Computed values

Compound, Space group, System, measured, Method, Remark, Result
Mn2F5, "Immm, no. 71", -, -, r2SCAN+U, -, calculated least direct gap 1.06 eV
Fe2VO5, "C2/c, no. 15", -, -, r2SCAN+U, -, largest atomic moment 3.96 μB; magnetisation 0.00 T; lead of parallel spins over the best other order -71 meV per magnetic atom
RuNbI6, "F222, no. 22", -, -, r2SCAN+rVV10, the magnetic order is undecided, net moment 0.2 μB per atom
MgMnNi2Sb2, "I-42d, no. 122", -, -, r2SCAN, -, density 6.88 g/cm³; energy above competing phases 13 meV/atom; cohesive energy 3.62 eV/atom; states at Fermi level 0.43 per eV per atom
Th2CoNi, "Amm2, no. 38", -, -, r2SCAN, -, volume 21 Å³ per atom
IrO2F2, "P21/c, no. 14", -, -, r2SCAN+rVV10, -, largest atomic moment 0.71 μB; magnetisation 0.00 T; size of the spin polarisation at Fermi level 0.0 %; lead of parallel spins over the best other order -34.7 meV per magnetic atom
YRh2B, "P6222, no. 180", -, -, r2SCAN, -, volume 15 Å³ per atom
K3Na2Se4I, "R-3m, no. 166", -, -, r2SCAN+rVV10, -, density 3.12 g/cm³; energy above competing phases 28 meV/atom; cohesive energy 2.89 eV/atom
LuRu2, P63/mmc, -, -, r2SCAN, -, largest atomic moment 0.12 μB; magnetisation 0.05 T; size of the spin polarisation at Fermi level 11 %; lead of parallel spins over the best other order 1 meV per magnetic atom
Ni3Ti-type HfPt3, -, no spin, -, PBE, -, density 19.28 g/cm³; cohesive energy 6.83 eV/atom; states at Fermi level 0.09 per eV per atom
K4CuF6, I4/mmm, -, -, HSE06, -, net moment 0.1 μB per atom
LaMgAuSb2, "P3m1, no. 156", -, -, r2SCAN+rVV10, -, net moment 0.0 μB per atom
Co2O(PO4), "P4122, no. 91", -, -, r2SCAN, -, energy of formation -1.8 eV per atom
WTe2, "Pnma, no. 62", -, "WTe2 (Pmn21): formation enthalpy -38 kJ/mol (single crystal, 298.15 K, fluorine combustion calorimetry)", r2SCAN+D4, -, energy of formation -0.1 eV per atom
NaGe2VO6, "C2/c, no. 15", -, volume 11.60 Å³/atom (diffraction), r2SCAN+U, -, volume 12 Å³ per atom
Sr3Ga2P4, "C2/c, no. 15", -, -, HSE06, -, calculated band gap 1.8 eV
BaSr4O5, "I4/mmm, no. 139", -, -, r2SCAN, -, volume 18 Å³ per atom
NaMn2As2, "I4/mmm, no. 139", -, -, r2SCAN, -, density 4.72 g/cm³; energy above competing phases 44 meV/atom; cohesive energy 3.20 eV/atom; states at Fermi level 0.18 per eV per atom
HfNbGaC, "R3m, no. 160", -, -, r2SCAN, -, energy of formation -0.7 eV per atom
NbS2Cl2, "C2/m, no. 12", -, "band gap 1.89 eV (single crystal, 298 K, indirect, optical absorption)", evGW0, -, calculated band gap 2.9 eV
Rb2Pb2Ge2O9, "Cmcm, no. 63", -, -, r2SCAN, -, energy of formation -1.5 eV per atom
Sr2MnTcO6, I4/mmm, -, -, r2SCAN+U, -, energy of formation -2.5 eV per atom
Na2LiPO4, Cmc21, -, -, r2SCAN, -, net moment 0.0 μB per atom
YSbO4, "P2/c, no. 13", -, -, PBEsol, -, volume 12 Å³ per atom